Calculated properties

DD-r2SCANH gives AlNbO4 [I-4m2] a theoretical bandgap energy of 3.84 eV. HSE12s gives Mg2YZn3 [P4/mmm] a theoretical bandgap energy of 0.00 eV. In the lab, unstrained YInO3 (P63cm) shows a band gap of 3.8 eV (powder, diffuse reflectance edge). SG4 gives orthorhombic yttrium indium oxide (shear strain of +2.25% between the [001] and [010] directions) a theoretical bandgap energy of 2.73 eV. HSE06 predicts that FeGeIrRh [F-43m] has a theoretical bandgap energy of 0.00 eV. As measured, unstrained ZrGe2 (oC12 (ZrSi2), Cmcm) has a band gap of 0 eV (a metal, no gap). HSE06 predicts that zirconium digermanide [Fddd] (constrained to the TaGe2 lattice) has a theoretical bandgap energy of 0.00 eV. Experimentally, Sc2Se3 (Fddd) has a band gap of 2.13 eV. HSE06 predicts that scandium(III) selenide [R-3c] has a theoretical bandgap energy of 2.01 eV. MS0 gives Hg4SSe2Te [Amm2] a theoretical bandgap energy of 0.00 eV. PBEsol gives Al3Bi3CsH3K2 [R3] a theoretical bandgap energy of 0.66 eV.